breithauptite (NiSb) (P63/mmc), (21-31) surface, no spin; r²SCAN; surface formation energy: 1.0 J m⁻²
B20 manganese monosilicide; r²SCAN; calculated band-gap energy: 0.0 eV [experiment: band gap 0 eV (a metal, no gap)]
L12 MnPd3 (Pm-3m); r²SCAN; volume: 15 Å³ per atom [experiment: MnPd3 (I4/mmm): volume 14.83 Å³/atom (diffraction)]
VNb5S8 (Pmna); r²SCAN; heat of formation: -1.3 eV/atom
ZrInAgTe4 (P1); r2SCAN+rVV10; volume: 32 Å³ per atom
Tc3La2O9 (Imma); HSE06; volume: 13 Å³ per atom
RbLi(NO3)2 (R-3); r²SCAN; shear modulus: 8 GPa; elastic modulus: 23 GPa
C28H2O2N28S12 (P-1); HSE06+D3; net magnetic moment μ: 0.0 μB per atom
GaCsTe2 (C2/c); r²SCAN; mass per unit volume: 4.52 g/cm3; signed distance to the hull of all other phases (positive above): 23 meV atom⁻¹; cohesive energy: 2.90 eV/atom
Ge3As2Se6 (R-3m), (0001)-oriented surface; r2SCAN+D4; surface formation energy: 0.1 J m⁻²
AgYTeS (P3m1); r2SCAN+rVV10; calculated band-gap energy: 1.7 eV
MgB50C2 (P222); r²SCAN; net magnetic moment μ: 0.0 μB per atom
Sr6Ti9ReO26 (P-3m1); r2SCAN+U; heat of formation: -3.3 eV/atom
Zr2Na4Ge3O12 (R-3c); HSE06; heat of formation: -2.3 eV/atom
Fe4BaO7 (Pmmn); r2SCAN+U; bulk modulus B: 106 GPa
MoSnN2 (Ima2); r2SCAN+rVV10; volume: 14 Å³ per atom
Mg6CrO7 (C2/m); HSE06; calculated smallest direct band-gap energy E_g,dir: 4.47 eV
Ti4ON4 (Cm); r²SCAN; calculated band-gap energy: 0.0 eV
BiNbO4 (P63); r²SCAN; net magnetic moment μ: 0.0 μB per atom
Os8Hf5Ho3 (Pm-3m); r²SCAN; shear modulus: 102.4 GPa; elastic modulus: 263 GPa
Ta3GaN6 (Cm); r²SCAN; heat of formation: -1.0 eV/atom
Na3NbO4 (I-43m); r²SCAN; net magnetic moment μ: 0.0 μB per atom
LaCuZrN2 (P21/m); r²SCAN; volume: 14 Å³ per atom
BiSnHgAgSr2 (P3m1); r2SCAN+rVV10; volume: 29 Å³ per atom